Formula  Symmetry  System  Functional  Remark  Highest phonon wavenumber at q = 0 (without LO–TO splitting) [1/cm]  measured
W5Ge3  No. 193  -  PET-OMat-S (machine-learned potential)  without LO-TO splitting  301  -
zirconium silicon sulfide (ZrSiS)  No. 129  (001)-plane biaxial strain: -1.2%  GGA-PBE  without LO-TO splitting  361  unstrained ZrSiS (tetragonal PbFCl-type, P4/nmm): highest zone-centre phonon = 347 cm⁻¹ (single crystal, 300 K, Raman spectroscopy)
Zr3Sn3N8  R3  -  PET-OMAD-S (machine-learned potential)  without LO-TO splitting  747  -
marcasite-type RuAs2  Pnnm  +1.5% uniaxial strain along [010], other dimensions held  SevenNet-l3i5 (machine-learned potential)  without LO-TO splitting  284  -